formula & symmetry & case & theory & remark & result & measured \\
\hline
TlNO$_{2}$ & P3$_{1}$21 & (10$\bar{1}$0) slab, thickness t = 6.4 Å & HSE12s & - & computed min. direct gap 3.500 eV & - \\
Sn$_{2}$O$_{3}$ & R$\bar{3}$ & 2D sheet, layer count 2 & HSE06 & - & computed min. direct gap 3.715 eV; m$_{h}$* (harmonic average over directions) 2.535 m₀ & - \\
Zr2N2Te & P63/mmc & (11-20) surface, 7.3 Å film & HSE06 & - & computed min. direct gap 1.421 eV & - \\
CsPbTlBr$_{6}$ & P312 & (11$\bar{2}$0) slab, thickness t = 15.1 Å & HSEsol+SOC & - & computed min. direct gap 2.330 eV & - \\
ordered In$_{0.5}$Ga$_{0.5}$P & Pmc2$_{1}$ & - & GW (G₀W₀@r²SCAN) & - & computed min. direct gap 1.910 eV & In0.5Ga0.5P (alloy, F-43m): band gap 1.9 eV (298 K, direct, random alloy (disordered Ga/In)) \\
ZnIn$_{2}$SnSb$_{4}$ & I$\bar{4}$2m & (100) slab, thickness t = 9.6 Å & HSE06 & - & computed min. direct gap 0.764 eV & - \\
Nb$_{2}$W$_{2}$O$_{11}$ & R$\bar{3}$m & 2D sheet, layer count 2 & HSEsol & - & computed min. direct gap 3.730 eV & - \\
GaCl & C2/m & 2D sheet, 1 monolayer & HSE06+D3 & - & computed min. direct gap 1.544 eV; m$_{h}$* (harmonic average over directions) 0.145 m₀ & - \\
RbCaCO$_{3}$F & P$\bar{6}$m2 & (11$\bar{2}$0) slab, thickness t = 10.2 Å & HSE12 & - & computed min. direct gap 5.915 eV & - \\
ordered In$_{0.8}$Ga$_{0.2}$P$_{0.2}$Sb$_{0.8}$ & Cm & (010) slab, thickness t = 8.9 Å & HISS & - & computed min. direct gap 1.713 eV & - \\
SrZnCl4 & I41/a & (001) surface, 10.7 Å film & PBEsol & - & computed min. direct gap 4.497 eV & - \\
Rb$_{2}$BaSn$_{2}$Se$_{4}$ & C2/m & - & HSE06 & - & computed min. direct gap 1.241 eV & - \\
Pb$_{4}$SnS$_{4}$Se & Imm2 & (010) slab, thickness t = 5.9 Å & HISS+SOC & - & computed min. direct gap 1.827 eV & - \\
ordered SnS$_{0.4}$Se$_{1.6}$ & C2/m & - & HSE06+D3 & - & computed min. direct gap 1.616 eV & - \\
MoO$_{2}$Cl$_{2}$ & Cc & 2D sheet, layer count 2 & HISS & - & computed min. direct gap 3.718 eV & - \\
Ga2Si2O7 & C2/m & - & HSE06 & - & computed min. direct gap 5.733 eV & - \\
Cs$_{2}$RuO$_{2}$Cl$_{4}$ & I4/mmm & - & HSE06 & - & computed min. direct gap 3.273 eV; m$_{h}$* (harmonic average over directions) 4.398 m₀ & - \\
Cd2ZnS2Te & P3m1 & (11-20) surface, 10.4 Å film & r²SCAN+D3(BJ) & - & computed min. direct gap 1.467 eV & - \\
corundum-type In$_{2}$S$_{3}$ & - & - & PBEsol+D3(BJ) & - & computed min. direct gap 0.686 eV & In2S3 (β, I41/amd): smallest direct gap 2.03 eV (300 K, optical) \\
ThTlTe2Br & P21/m & (100) surface, 9.1 Å film & r2SCAN & - & computed min. direct gap 1.891 eV & - \\
ScCuOS & P4/nmm & (100) slab, thickness t = 14.4 Å & r2SCAN & doubtful: the cells may differ in a second way, such as a distortion that only some of them made, so their differences needn't come from the stated change & computed min. direct gap 1.913 eV & - \\
ordered Sc$_{0.4}$In$_{0.4}$Ga$_{0.2}$N & Immm & - & sX-LDA & - & computed min. direct gap 1.795 eV & - \\
ordered In$_{0.5}$Al$_{0.5}$P$_{0.25}$As$_{0.75}$ & P3m1 & (11$\bar{2}$0) slab, thickness t = 4.1 Å & HSE06 & - & computed min. direct gap 2.718 eV & - \\
MgTe & R$\bar{3}$m & 2D sheet, 1 monolayer & HSE06+D3 & - & computed min. direct gap 3.857 eV & bulk MgTe (F-43m): band gap 3.5 eV (quoted in the Experimental column of Table 1) \\
Pb6STe5 & P-3m1 & (10-10) surface, 3.9 Å film & HSE06 & - & computed min. direct gap 0.818 eV & - \\
GaAlNP & Pmc2$_{1}$ & - & r²SCAN+D3(BJ)-ATM & - & computed min. direct gap 0.697 eV & - \\
ordered Cd$_{0.8}$Zn$_{0.2}$S$_{0.2}$Te$_{0.8}$ & R3m & (11$\bar{2}$0) slab, thickness t = 6.6 Å & HSE06 & - & computed min. direct gap 2.311 eV & - \\
La$_{2}$Ti$_{2}$O$_{7}$ & - & thin (110)-oriented layer, approximately 12 Å thick, indexed in the ordered unit cell, with Se on the outermost O sites & PBEsol & - & computed min. direct gap 2.720 eV & - \\
CuIrS$_{2}$ & R$\bar{3}$m & (11$\bar{2}$0) slab, thickness t = 7.1 Å & rev-vdW-DF2 & - & computed min. direct gap 0.333 eV & - \\
Rb2TiCl4Br2 & I4/mmm & (100) surface, 3.6 Å film & HSE06 & - & computed min. direct gap 3.308 eV & - \\
LaLu2AlO6 & Pmn21 & (110) surface, 9.3 Å film & r2SCAN & - & computed min. direct gap 2.855 eV & - \\
SiP & R$\bar{3}$m & - & HSE06+D3 & - & computed min. direct gap 2.864 eV & SiP (Cmc21): band gap 1.71 eV \\